DFT results

We ran HSE06+D3(BJ) on C₆H₁₀O₃ [P3₂, No. 145] (pressurized to 6 GPa) and found that its average volume per atom is 6.7 Å^3/atom. In experiments on C6H10O3 (P32) at ambient pressure, the volume is 8.81 Å³/atom (180 K, diffraction).
We ran r2SCAN on a sheet of B2NP (on the lattice of B2NAs) (remark: without LO-TO splitting) and found that its highest optical phonon frequency at Γ is 1151 cm-1.
When Mn1 Nb1 O6 Sr2 [Fm3̄m, No. 225] (relaxed from I4/mmm) is calculated with SOGGA, the density of states within about 0.2 eV of the Fermi energy is 0.201 states/eV per atom, the spin polarization around the Fermi energy is -92.56 %, the highest spin magnetic moment among all atomic sites is 1.957 μB and the relative total energy (Fm3̄m phase taken as zero) is 0.00 meV atom⁻¹.
We ran r2SCAN on AgIrCu2Al2 [Fmm2] and found that its density ρ is 9.026 g/cm^3, its average nearest-neighbour interatomic distance is 2.482 Å, its unit-cell parameter a is 5.130 Å, its cell length b is 9.052 Å, its unit cell dimension c is 7.625 Å and its average distance from the Ag site to its 13 nearest neighbors is 2.899 Å.